Task: estimate the r2SCAN+rVV10 result for the PtSn₄ (110) surface (Ccce) (5.6 Å thin film).
Answer: work function 4.52 eV
When PtSn4 (orthorhombic PtSn4, Ccce) is measured, the work function is 4.7 eV (film, (010) face, photoemission secondary electron cut-off).

Q: What does PBE+D3(BJ) give for Lu₂Si₂O₇ (C2/m)?
A: The computed widest gap near the Fermi level is 4.901 eV and the computed gap between filled and empty levels is 4.901 eV.
Experiment gives it an optical gap of 7.15 eV (10 K, exciton peak in synchrotron VUV luminescence excitation).

Q: What does PET-OMat-S (machine-learned potential) give for Ge₅C₃ (Cm)?
A: The bulk modulus is 106 GPa.

Task: estimate the hybrid DFT (HSE06) result for an Au dopant on a Ni site (Au(Ni)) in NiO (R-3m) (site fraction 1/14).
Answer: computed widest gap near the Fermi level 1.746 eV, computed gap between filled and empty levels 0.000 eV, net spin moment of the cell 1 μB and largest spin moment on one atom 1.651 μB
Experiment gives undoped NiO (R-3m) a band gap of 4.0 eV (powder, O K-edge x-ray emission and absorption).

Task: estimate the PBE+D3 result for a N dopant on an O site (N(O)) (site 6 of 8) in ordered Mg₀.₅Zn₀.₅O (Pm) (doped with 12.5% nitrogen).
Answer: net spin moment of the cell 1 μB and largest spin moment on one atom 0.718 μB

Task: estimate the HSE06@PBE result for orpiment (As2S3) (P21/c).
Answer: computed band gap 2.74 eV
Measurements on it find a band gap of 2.5 eV (monoclinic).

Q: What does DFT-PBEsol give for IrCoNi2Si4 (Pm)?
A: The lattice constant a is 5.187 Å, the lattice constant b is 3.274 Å, the lattice constant c is 5.849 Å, the density is 8.040 g/cm³, the mean distance to the nearest neighbour is 2.294 Å and the mean distance from Ir to its 10 nearest neighbours is 2.544 Å.

Task: estimate the PBE+D3(BJ) result for a two-dimensional structure of CuSnO₂ (P4mm) (3 monolayers).
Answer: mean distance to the nearest neighbour 2.025 Å, height between the outermost atoms 10.21 Å and mean spacing of the layers 4.331 Å